We ran revPBE on trigonal BiTeI in P3m1, trigonal (remark: it relaxed far from the starting structure) and found that its maximum phonon frequency at Γ with the non-analytical term correction is 143 cm-1.
We ran MS2 on tetragonal BaMn$_{2}$Sb$_{2}$ in I4/mmm, tetragonal and found that its V/N is 27.0 A^3/atom.
When CdI2-type GeI$_{2}$ (geometry from r2SCAN plus rVV10 nonlocal correlation) is calculated with TASK, the computed direct band gap is 2.80 eV. In the lab, it shows a band gap of 2.59 eV (optical measurement).
When B11 TiAu in P4/nmm is calculated with PET-MAD (a learned potential that was trained on r2SCAN), at its own relaxed structure and not DFT's, the ΔE$_{f}$ is -0.46 eV per atom.
When Cs2HgCl4 in Pnma is calculated with vdW-DF3-opt2, the polycrystalline shear modulus G is 3.83 GPa, the isotropic Young's modulus is 10.5 GPa, the effective isotropic Poisson ratio is 0.367, the elastic tensor component C$_{11}$ is 36.0 GPa, the elastic tensor component C$_{12}$ is 9.1 GPa and the elastic tensor component C$_{13}$ is 7.7 GPa.
We ran rVV10 on rhombohedral CsGeI$_{3}$ and found that its ΔE$_{f}$ is -0.87 eV per atom.
We ran HSE06 on beta-GeTe and found that its electronic contribution to the dielectric constant is 65.3. Experimentally, GeTe (R3m) has an electronic permittivity of 36 (295 K).
When bytízite (Cu$_{3}$SbSe$_{3}$) (at the r2SCAN geometry) is calculated with r2SCAN's gap plus its shift to 300 K, by r2SCAN's harmonic phonons, and in part a learned potential's expansion of a structure that it relaxed and DFT didn't, the computed bandgap is 0.63 eV. Experimentally, it has an optical gap of 0.95 eV (roughly, from a Tauc plot for an indirect gap, at room temperature, by optical absorption, on a powder).
We ran HSEsol on tetragonal BaMn$_{2}$As$_{2}$ in I4/mmm, tetragonal and found that its Debye temperature T$_{D}$ is 270 K. In the lab, it shows a Debye temperature of 246 K (tetragonal ThCr2Si2-type, calorimetric, low-temperature heat capacity).
We ran r2SCAN with spin-orbit coupling on skutterudite CoSb$_{3}$ (at the r2SCAN geometry) and found that its computed bandgap is 0.40 eV. Experiment gives it a band gap of 0.04 eV (from Shubnikov-de Haas data, p-type).
We ran BEEF-vdW on Ruddlesden–Popper Sr$_{3}$Ti$_{2}$O$_{7}$ and found that its ΔE$_{f}$ is -3.15 eV per atom.
We ran PBEsol on orthorhombic CsSc(SeO$_{3}$)$_{2}$ in Pnma, orthorhombic and found that its ΔE$_{f}$ is -1.81 eV per atom.
We ran revPBE on B11 ZrAg and found that its lattice parameter along the a axis is 3.516 Å and its cell length c is 6.699 Å. Experimentally, it has a = 3.468, c = 6.603 Å (diffraction).
When antifluorite Rb$_{2}$S is calculated with RPBE, the lattice parameter along the a axis is 8.019 Å. In experiments on it, a = 7.665 Å (fluorite or antifluorite type).
We ran optB88-vdW on B2 ScIr in Pm-3m and found that its net spin moment is 0.00 μB/atom.
We ran SCAN on wurtzite ZnO in P63mc (remark: without LO-TO splitting) and found that its maximum zone-center phonon frequency (no LO-TO splitting) is 548 cm-1. Experimentally, it has a highest zone-centre phonon of 551.7 cm⁻¹ (single crystal, 10 K, inelastic neutron scattering).
When δ-Er$_{2}$S$_{3}$ is calculated with LDA, the lattice parameter along the a axis is 9.896 Å, the cell parameter along the b axis is 3.888 Å, the cell length c is 17.095 Å and the unit-cell angle β is 98.71 degrees.
We ran PBE+D3 on monoclinic HgSb$_{4}$S$_{8}$ in C2/c, monoclinic (remark: of the electrons alone, at long wavelengths) and found that its RI is 3.59 and its birefringence is 0.607.
When cubic perovskite CsSnCl$_{3}$ (geometry from r2SCAN plus rVV10 nonlocal correlation) is calculated with HSE06, the computed bandgap is 1.16 eV. Measurements on it find a band gap of 2.83 eV (cubic perovskite, powder, 300 K, UV-visible diffuse reflectance).
We ran PBEsol on orthorhombic BaSm$_{2}$ZnO$_{5}$ in Pnma, orthorhombic and found that its electronic contribution to the dielectric constant is 4.75.
We ran r2SCAN on scheelite-type HfGeO$_{4}$ and found that its elastic tensor component C$_{66}$ is 112 GPa.
We ran optB86b-vdW on hydrophilite (CaCl$_{2}$) and found that its ΔE$_{f}$ is -2.65 eV per atom. When it is measured, the formation enthalpy is -2.75 eV/atom (CaCl2 type).
When Nb2AlC MAX phase in P63/mmc is calculated with LDA, the lattice parameter along the a axis is 3.077 Å and the cell length c is 13.738 Å. Experimentally, it has a = 3.107, c = 13.888 Å (polycrystal, aluminium-poor samples).
When rhombohedral SbAs in R3m, rhombohedral is calculated with r2SCAN+D4, the V/N is 25.9 A^3/atom. In experiments on SbAs (R-3m), the volume is 25.35 Å³/atom (diffraction).